Li3Gd(BO3)2 (P21/c): theory against experiment

Volume. Experiment gives 10.52 Å³/atom (diffraction). Calculations give 10.44 Å³/atom with r²SCAN.